{"compound": "ZnHgS2", "space_group": "P-4m2", "method": "GGA-PBEsol", "mean lattice thermal conductivity at 300 K [W/(m K)]": 3.524, "lattice thermal conductivity across the c axis at 300 K [W/(m K)]": 4.185, "lattice thermal conductivity along the c axis at 300 K [W/(m K)]": 2.203, "mean lattice thermal conductivity at 300 K with a single isotope of each element [W/(m K)]": 3.602}
{"compound": "Zn2SiO4-III", "system": "shear strain of +1.5% between the [001] and [010] directions", "method": "HSE06 hybrid DFT", "lowest optical phonon at the zone centre (negative if imaginary) [cm⁻¹]": 70.21}
{"compound": "PbSbO2I", "space_group": "Cmcm", "method": "GGA-PBEsol", "volume [Å³ per atom]": 21.3}
{"compound": "Ca6SiGeO2", "space_group": "Fm-3m", "method": "SevenNet-l3i5 (machine-learned potential)", "elastic Debye temperature [K]": 430.5}
{"compound": "SrCaPI", "space_group": "R3m", "method": "r2SCAN meta-GGA", "electron effective mass [electron masses]": 0.46}
{"compound": "La2Ag2SiAl", "space_group": "P3m1", "method": "GGA-PBEsol", "bulk modulus [GPa]": 72}
{"compound": "MgO", "space_group": "Fm-3m", "method": "AFQMC", "bulk modulus [GPa]": 160, "lab value": "bulk modulus 161.6 GPa (rocksalt, single crystal, ultrasonic resonance)"}
{"compound": "PbGe3", "space_group": "R3m", "system": "using the SnGe3 cell parameters", "method": "HISS", "density of states within about 0.2 eV of the Fermi level [states/eV per atom]": 0.036}